tetragonal BaCN2: calculated and measured properties

### Bulk modulus
| source | value | notes |
|---|---|---|
| r²SCAN+rVV10 | 67 GPa | calculated |
| r2SCAN | 63 GPa | calculated |
| experiment | 69 GPa | tetragonal, powder, 300 K, high-pressure synchrotron X-ray diffraction in diamond anvil cell |

### Highest zone-center phonon (calculated without LO-TO splitting)
| source | value | notes |
|---|---|---|
| HSE06 | 2022 cm⁻¹ | calculated |
| r2SCAN | 2001 cm⁻¹ | calculated |
| experiment | 1960 cm⁻¹ | tetragonal, powder, FT-IR |